First-principles data

Compound; Symmetry; Case; measured; Functional; Result
TaNbO5; Pm; +1% (001) biaxial strain; -; GGA-PBEsol; "lattice parameter along the a axis 3.879 Å; cell parameter along the b axis 3.893 Å; length of lattice vector c 6.752 Å; crystal density 6.014 g/cm³; mean distance to the closest neighbouring atom 1.937 Å; shortest O nearest-neighbour distance 1.869 Å"
BiSb5Te6; P3m1; -; -; PBE+D3(BJ); "lattice parameter along the a axis 4.316 Å; length of lattice vector c 23.42 Å; crystal density 6.958 g/cm³; mean distance to the closest neighbouring atom 3.033 Å; shortest Te nearest-neighbour distance 3.010 Å; longest Te bond length in the first coordination shell 3.385 Å"
ordered Ta0.5Nb0.5W; P2/m; -2% [100] uniaxial strain; -; GGA-PBEsol; "lattice parameter along the a axis 2.724 Å; cell parameter along the b axis 4.565 Å; length of lattice vector c 5.340 Å; crystal density 16.28 g/cm³; mean distance to the closest neighbouring atom 2.724 Å; shortest Ta nearest-neighbour distance 2.724 Å"
tungstia; P-42_1m; -; WO3 (P21/c): density 7.3 g/cm³; LDA; "lattice parameter along the a axis 7.560 Å; length of lattice vector c 3.835 Å; crystal density 7.026 g/cm³; mean distance to the closest neighbouring atom 1.807 Å"
δ-tungsten mononitride; -; +2.4% (0001) biaxial strain; "unstrained WN (hexagonal, P-6m2): density 15940 kg/m³; unstrained WN (simple hexagonal, P-6m2): a = 2.893, c = 2.826 Å (298 K)"; GGA-PBE; "lattice parameter along the a axis 2.940 Å; length of lattice vector c 2.855 Å; crystal density 15.37 g/cm³; mean distance to the closest neighbouring atom 2.218 Å; shortest W nearest-neighbour distance 2.218 Å; longest W bond length in the first coordination shell 2.218 Å"
WGeSi; I4mm; -1% (001) biaxial strain; -; GGA-PBEsol; "lattice parameter along the a axis 3.220 Å; length of lattice vector c 8.035 Å; crystal density 11.34 g/cm³; mean distance to the closest neighbouring atom 2.619 Å; shortest W nearest-neighbour distance 2.610 Å; longest W bond length in the first coordination shell 2.742 Å"
Cu2TlTe2; I4/mmm; +1% (001) biaxial strain; unstrained Cu2TlTe2 (I4/mmm): c = 15.21 Å (single crystal, single-crystal X-ray diffraction); GGA-PBE; "lattice parameter along the a axis 4.072 Å; length of lattice vector c 15.54 Å; crystal density 7.562 g/cm³; mean distance to the closest neighbouring atom 2.839 Å; shortest Te nearest-neighbour distance 2.643 Å; longest Te bond length in the first coordination shell 2.643 Å"
InCu7O4; C2/m; +1.5% (001) biaxial strain; -; GGA-PBEsol; "lattice parameter along the a axis 6.377 Å; cell parameter along the b axis 6.000 Å; length of lattice vector c 8.899 Å; crystal density 6.190 g/cm³; mean distance to the closest neighbouring atom 1.878 Å; shortest Cu nearest-neighbour distance 1.814 Å"
FePt3; P4/mmm; +0.5% (001) biaxial strain; unstrained FePt3 (isoferroplatinum, Pm-3m): density 18.42 g/cm³ (calculated from X-ray cell); GGA-PBEsol; "lattice parameter along the a axis 3.885 Å; length of lattice vector c 3.802 Å; crystal density 18.55 g/cm³; mean distance to the closest neighbouring atom 2.718 Å; shortest Fe nearest-neighbour distance 2.718 Å; longest Fe bond length in the first coordination shell 2.747 Å"
TiSi3O8; Cmmm; -; -; GGA-PBEsol; "lattice parameter along the a axis 6.026 Å; cell parameter along the b axis 6.121 Å; length of lattice vector c 5.519 Å; crystal density 4.243 g/cm³; mean distance to the closest neighbouring atom 1.794 Å; shortest Ti nearest-neighbour distance 1.908 Å"
ordered Ge0.25Si0.75O2; C2; -0.5% [010] uniaxial strain; -; GGA-PBEsol; "lattice parameter along the a axis 7.118 Å; cell parameter along the b axis 7.074 Å; length of lattice vector c 7.008 Å; crystal density 2.681 g/cm³; mean distance to the closest neighbouring atom 1.633 Å; shortest Ge nearest-neighbour distance 1.741 Å"
SrNi2C2; Fddd; -; -; GGA-PBE; "lattice parameter along the a axis 5.890 Å; cell parameter along the b axis 9.165 Å; length of lattice vector c 9.195 Å"
PdNiBi2; P-3m1; -; -; GGA-PBE; "lattice parameter along the a axis 4.251 Å; length of lattice vector c 5.521 Å; crystal density 11.21 g/cm³; mean distance to the closest neighbouring atom 2.763 Å"
EuAu4Pb6; I-42m; -; -; PBE+U; "lattice parameter along the a axis 7.908 Å; length of lattice vector c 10.48 Å"
wurtzite ZnO; P63mc; -; a = 3.24, c = 5.19 Å (wurtzite, varistor ceramic main phase, small amount of Co dissolved), density 5.68 g/cm³ (zincite, specific gravity); PBE+D3(BJ); "lattice parameter along the a axis 3.263 Å; length of lattice vector c 5.269 Å; crystal density 5.564 g/cm³; mean distance to the closest neighbouring atom 1.989 Å; min. NN distance for Zn 1.989 Å"
stannic selenide; -; two-dimensional crystal; -; GGA-PBEsol; "lattice parameter along the a axis 3.803 Å; mean distance to the closest neighbouring atom 2.710 Å; thickness d from the bottommost to the topmost atom 3.177 Å"